SiO2 (Ia-3d) by r²SCAN0 => calculated band gap 8.71 eV; vs expt.: SiO2 (amorphous, fused silica): band gap 8.9 eV
monoclinic PAt<sub>3</sub>O<sub>4</sub> (No. 13) by r²SCAN+rVV10 (remark: without spin-orbit coupling) => calculated band gap 0.59 eV
orthorhombic TiFe<sub>2</sub>Si (No. 63) by r²SCAN => calculated band gap 0.64 eV; vs expt.: TiFe2Si (full Heusler L2_1, Fm-3m): band gap 0.4 eV (film, 300 K, optical absorption)
tetragonal Mn<sub>6</sub>Ba<sub>2</sub>Li<sub>2</sub>P<sub>4</sub>OSe<sub>2</sub> (No. 139) by HSE => calculated band gap 1.26 eV
orthorhombic BeGeN<sub>2</sub> (No. 33) by r²SCAN => calculated band gap 4.14 eV; vs expt.: BeGeN2 (Pmc21): band gap 4.9 eV (powder, diffuse reflectance)
orthorhombic PdRh<sub>2</sub>Si<sub>3</sub> (No. 19) by r²SCAN => calculated band gap 0.00 eV
rhombohedral MoHgSe<sub>2</sub> (No. 160) by HSE => calculated band gap 0.81 eV
triclinic BeYSiBO<sub>6</sub> (No. 2) by DD-RSH-CAM with spin-orbit coupling => calculated band gap 9.31 eV